First-principles data

Hf6Zn4InPb in I4/mmm (ε_biax = +1% in the (001) plane) was studied in HSEsol, where its density of states within about 0.4 eV of the Fermi energy equals 0.544 states/eV per atom. Within PBEsol, titanium in Pm-3n is found to have a volume per atom of 16.7 A^3/atom. Experimentally, Ti (P63/mmc) has a volume of 17.66 Å³/atom (diffraction). Within Stillinger-Weber (force field), Cd4ZnSTe4 in Cm is found to have a Hill-averaged shear modulus G_H of 22.15 GPa, a VRH-averaged elastic modulus E of 57.60 GPa, a Voigt-Reuss-Hill Poisson ratio ν_VRH of 0.300, a polycrystalline longitudinal elastic wave velocity v_l of 3.689 km/s, a transverse elastic wave velocity in the polycrystal of 1.970 km/s and a Θ_D (elastic) of 209.1 K. CsTiSe2 in C2/c was studied in PET-OMat-S (machine-learned potential), where its volume per atom equals 37.5 A^3/atom. Within PBEsol, BiSF in P4/nmm is found to have a volume per atom of 17.6 A^3/atom. Ca4SnGeSe6 in C2/m was studied in revTPSS, where its hole eff. mass (directional harmonic avg.) equals 0.374 m_e. Within r2SCAN+rVV10+SOC, TaAg3Al2 in P63/mmc (on the lattice of TaCu3Al2) is found to have a density of states within about 0.4 eV of the Fermi energy of 0.381 states/eV per atom. Within HSE03, sodium tetrafluoroaurate in P4/mmm is found to have a density of states within about 0.2 eV of the Fermi energy of 0.106 states/eV per atom. Within TM, VHf2SeS5 in Cm is found to have a magnetic moment per atom of 0.11 μB per atom. Within PBEsol, Ag2InBiI6 in R3 (lattice parameters set to K2InBiI6 values) is found to have an electron effective mass m* of 0.43 m_e. Within PBEsol, rhombohedral indium oxide is found to have a volume per atom of 12.8 A^3/atom. Experimentally, it has a volume of 12.61 Å³/atom (diffraction). In3LaAs2 in P-3m1 was studied in PBEsol, where its density of states within about 0.2 eV of the Fermi energy equals 0.519 states/eV per atom. tungsten digermanide in Fddd was studied in r²SCAN (remark: doubtful), where its Im(ñ) at 589 nm equals 3.278. Within r²SCAN, Pb3Si3N8 in P-6 (ε_biax = -0.8% in the (0001) plane) is found to have a volume per atom of 13.6 A^3/atom. Within PBEsol+DMFT, MoVPt2S8 in P2 is found to have a largest persistent d-electron local moment in the paramagnet of 0.802 μ_B, a largest instantaneous d-shell magnetic moment of 1.924 μ_B and a quasi-particle mass in units of the bare band mass of 1.715. NbTa3Co7Cu in P3m1 (+4.5% shear strain between [1-100] and [0001]) was studied in PBEsol, where its mean nearest-neighbour distance equals 2.450 Å, its minimum distance from Nb to its nearest neighbors equals 2.693 Å and its longest Nb bond length in the first coordination shell equals 2.927 Å. Sr2Ca3Ni2 in C2/m (lattice parameters set to Sr2Ca3Pt2 values) was studied in r²SCAN, where its mean nearest-neighbour distance equals 3.002 Å and its average distance from the Ni site to its 7 nearest neighbors equals 3.048 Å. Within HSE06, Mg4CuPdGe2 in P-6m2 (+2% [1-100] uniaxial strain) is found to have a density of states within about 0.2 eV of the Fermi energy of 0.260 states/eV per atom. 4H-zinc sulfide in P6_3mc (+3.6% shear, axes [0001] and [1-100]) was studied in optB88-vdW, where its electron effective mass m* equals 0.16 m_e. Experimentally, unstrained ZnS (F-43m) has an electron mass of 0.2 m_e (infrared cyclotron resonance in pulsed fields). Within HSE06, Ca2ZrSnO6 in Pmm2 is found to have an electron effective mass m* of 0.41 m_e. Within r²SCAN, barium titanium selenide in I4/mcm is found to have a formation enthalpy of -1.69 eV/atom. TiPtCoCu in Pmmm was studied in PBEsol, where its density of states within about 0.2 eV of the Fermi energy equals 0.253 states/eV per atom and its mean carrier speed at the Fermi energy equals 3.365 10⁵ m/s. LaTiNO2 in I2_12_12_1 (+3% biaxial strain parallel to (001), zero out-of-plane strain) was studied in PBEsol (remark: doubtful), where its hole eff. mass (directional harmonic avg.) equals 1.003 m_e. Within r²SCAN, Hf5NbAl2C4 in P3m1 is found to have a volume per atom of 14.9 A^3/atom. Within r²SCAN, Au7Li in I4/mmm is found to have a volume per atom of 17.0 A^3/atom. Pd2AuIn in P4/mmm was studied in HSE06 (remark: doubtful: it includes the strain energy of another functional's geometry), where its formation enthalpy equals -0.59 eV/atom. BaAg2SnSe4 in I-42m was studied in M06-SX, where its theoretical minimum direct band gap equals 1.855 eV. TiRu2MoN4 in P-3m1 was studied in BLYP, where its density of states within about 0.2 eV of the Fermi energy equals 0.839 states/eV per atom. Within PBEsol, BaLa3Te4 in Cmmm is found to have a density of states within about 0.2 eV of the Fermi energy of 0.592 states/eV per atom. Within r²SCAN, tetragonal TiIr (-0.8% [110] uniaxial strain) is found to have an a-axis lattice constant of 2.914 Å, a c of 3.496 Å, a ρ of 13.44 g/cm³, a mean nearest-neighbour distance of 2.692 Å, a minimum distance from Ti to its nearest neighbors of 2.692 Å and a longest Ti bond length in the first coordination shell of 2.914 Å. As measured, unstrained TiIr (tetragonally distorted CsCl type, P4/mmm) has a = 2.915, c = 3.468 Å. Within r²SCAN, Pt2RhCo4Ni in P4/mmm is found to have a volume per atom of 12.6 A^3/atom. KLi3H4Se4 in P2 was studied in HSE06, where its average distance from the K site to its 14 nearest neighbors equals 3.376 Å.